Crystal, Symmetry, System, measured, Functional, Calculated band gap [eV]
InGaS3, R3m, -, InGaS3 (P61): band gap 2.73 eV (imaging spectroscopic ellipsometry), HSE06+D3(BJ), 1.16
tetragonal Ni₂CuSb, P4/mmm, -, -, hybrid DFT (HSE06), 0.00
orthorhombic vanadium monotelluride (VTe), Cmcm, -, -, DFT (r2SCAN), 0.00
tetragonal SmNiRuGe₂, I4̄m2, pressurized to 1.5 GPa, -, PBEsol+U, 0.00
tetragonal ScMnPt₂, P4/mmm, -, -, DFT (r2SCAN), 0.00
orthorhombic Ti₃CoPd₂Ge₃, Amm2, -0.5% biaxial strain parallel to (001), -, r2SCAN+rVV10, 0.00
GaAlN2, Cm, +1.5% biaxial strain in the (100) plane, -, HSE06@PBE, 3.99
rhombohedral MgCdSeTe, R3m, +1% biaxial strain parallel to (101̄0), -, evGW0@PBEsol, 1.82
Ca2RhZnO6, C2/m, at 5 GPa, -, MGGAC, 0.15
C2H8FN4O4P, Cc, -, -, DFT (LDA), 5.04
In3GaAs2Sb2, Pmm2, -, -, PBEsol+D3(BJ), 0.00
monoclinic Hg₃SnTe₃S, Cm, -, -, SCAN, 0.00